When Ca₂MnFeSi₂ (space group P-4m2, No. 115) is calculated with SevenNet-0 (machine-learned potential), the G_H is 24.78 GPa, the Hill-averaged Young's modulus is 58.57 GPa, the C11 is 114.2 GPa, the C12 is 24.68 GPa, the C13 is 25.63 GPa and the C33 is 18.45 GPa. When NbRuAgAl (space group F-43m, No. 216) is calculated with DFT (PBE), the mean atomic volume is 16.0 A^3/atom. When MgSiO₃ (space group C2/m, No. 12) (uniaxially strained by +1.5% along [010]) is calculated with DFT (PBE), the longest O–neighbour distance in the first coordination sphere is 1.726 Å and the average Poisson strain is -0.437 %. We ran DFT (r2SCAN) on PtCuAl4 (space group Cmmm) and found that its mean atomic volume is 16.7 A^3/atom. We ran DFT (PBEsol) on Au7Ag3Sn2Bi3 (space group P3m1) (at 4.5 GPa) and found that its density of states N(E) averaged over approximately E_F ± 0.4 eV is 0.345 states/eV per atom. When La₄CdOS₆ (space group P6₃mc, No. 186) is calculated with PET-OMat-S (machine-learned potential), the C44 is 24.62 GPa, the ν_VRH is 0.318, the polycrystalline longitudinal sound velocity is 4.429 km s⁻¹, the shear sound speed (polycrystalline) is 2.289 km s⁻¹ and the Θ_D (elastic) is 269.0 K. We ran SCAN on ZrN (space group P6₃/mmc, No. 194) and found that its density of states N(E) averaged over approximately E_F ± 0.2 eV is 0.324 states/eV per atom. When RbAu₅ (space group P6/mmm, No. 191) ([1-100]–[11-20] shear strain: +5.4%) is calculated with DFT (r2SCAN), the density of states N(E) averaged over approximately E_F ± 0.2 eV is 0.202 states/eV per atom, the strain energy is 4.994 meV atom⁻¹ and the shear stress is 1.363 GPa. When ReVS2Se2 (space group P-6m2) is calculated with rev-vdW-DF2, the net magnetization is 0.17 Bohr magnetons per atom. When ordered CdSe₀.₄Te₀.₆ (space group R3m, No. 160) is calculated with DFT (PBEsol), the mean atomic volume is 31.8 A^3/atom. When SrAl₂HfO₆ (space group Imm2, No. 44) (uniaxially strained by -4.5% along [100]) is calculated with HSE06@PBE, the calculated band gap is 6.00 eV. When CaPd₂P₂ (space group I4/mmm, No. 139) (+2% (001) biaxial strain) is calculated with PET-OMat-S (machine-learned potential), the strain energy is 5.555 meV atom⁻¹ and the mean in-plane stress σ_∥ (positive = tensile) is 2.627 GPa. When fcc Ag is calculated with DFT (r2SCAN), the density of states N(E) averaged over approximately E_F ± 0.2 eV is 0.258 states/eV per atom, the mean Fermi speed is 14.71 10⁵ m/s, the G_H is 30.02 GPa, the Hill-averaged Young's modulus is 82.17 GPa, the C11 is 125.3 GPa and the C12 is 93.33 GPa. In experiments on Ag (Fm-3m), the shear modulus is 30 GPa (bulk), the Young's modulus is 81 GPa, the C11 is 123 GPa and the C12 is 93.4 GPa (A1, single crystal, 298 K, adiabatic). We ran PET-OMAD-S (machine-learned potential) on ZnSiN2 (space group P3m1) (at 4.5 GPa) and found that its lowest optical-branch frequency at the BZ center (negative for an imaginary mode) is 172.2 1/cm. We ran PET-MAD-S 1.6 (machine-learned potential) on ordered Hf₀.₇₅Ti₀.₂₅N (space group R-3m, No. 166) and found that its mean atomic volume is 11.1 A^3/atom. When Cu₂AsBr (space group P3m1, No. 156) (uniaxially strained by +1.5% along [11-20]) is calculated with DFT (PBE), the mean atomic volume is 21.2 A^3/atom. We ran MACE-MPA-0 (machine-learned potential) on ZnTiO3 (space group Pm-3m) (at 3 GPa) and found that its mean atomic volume is 11.2 A^3/atom. We ran revPBE+D3(BJ) on ordered InGa₀.₅Al₀.₅Se₃ (space group P-6m2, No. 187) and found that its ΔH_f is -0.47 eV per atom. We ran DFT (PBEsol) on HfZrTi2O8 (space group Imm2) and found that its hole effective mass m_h* harmonically averaged over directions is 2.311 m_0. We ran MACE-MPA-0 (machine-learned potential) on LiFeNO₄ (space group Pnma, No. 62) (remark: not the ground state) and found that its G_H is 41.12 GPa and its Hill-averaged Young's modulus is 108.3 GPa. When CdZnSeTe (space group R3m) is calculated with DFT (PBEsol) (remark: without LO-TO splitting), the highest-frequency Γ mode without LO–TO splitting is 207 1/cm. We ran MACE-MPA-0 (machine-learned potential) on CrMoN2 (space group P63/mmc) and found that its ΔH_f is -0.45 eV per atom. We ran hybrid DFT (HSE06) on Li₂CoCl₄ (space group Cmmm, No. 65) and found that its net magnetization is 0.43 Bohr magnetons per atom. When it is measured, the saturation moment per atom is 0.34 μB (powder, in a saturating field, 2.5 K, SQUID magnetisation at 70 kOe). We ran DFT (PBEsol) on SnPtCo₂O₄ (space group C2/m, No. 12) (+1.6% (001) biaxial strain) and found that its density of states N(E) averaged over approximately E_F ± 0.2 eV is 0.257 states/eV per atom and its mean in-plane stress σ_∥ (positive = tensile) is 5.682 GPa. When TiO₂ (space group P4₂/nmc, No. 137) (in the unit cell of HfO₂) is calculated with GLLB-SC, the hole effective mass m_h* harmonically averaged over directions is 1.271 m_0. In experiments on unstrained TiO2 (anatase, I41/amd), the hole mass is 0.8 m_e. We ran PW91 on ordered Mg₀.₂Cd₀.₈Se₀.₆Te₀.₄ (space group R3m, No. 160) and found that its ΔH_f is -0.65 eV per atom. We ran DFT (LDA) on GaAlB2N4 (space group Pm) (remark: doubtful: it includes the strain energy of another functional's geometry) and found that its ΔH_f is -0.95 eV per atom. We ran AM05 on an atomically thin sheet of RuNiCl₆ and found that its electron affinity (EA) is 5.66 eV. We ran DFT (PBE) on Hf₅MoC₄ (space group P-3m1, No. 164) (at p = 8 GPa) and found that its density of states N(E) averaged over approximately E_F ± 0.2 eV is 0.371 states/eV per atom. We ran PET-OMat-S (machine-learned potential) on CdHgZnSe₃ (space group C222, No. 21) and found that its mean atomic volume is 28.0 A^3/atom. When ordered In₀.₅Ga₀.₅N (space group Cm, No. 8) is calculated with DFT (PBEsol), the electron effective mass is 0.07 m_0. When ordered In₂S₁.₅Se₁.₅ (space group P2/m, No. 10) is calculated with PBE+D3(BJ) (remark: doubtful: the gap is so narrow that the bands may be crossed or inverted), the calculated minimum direct energy gap is 0.359 eV.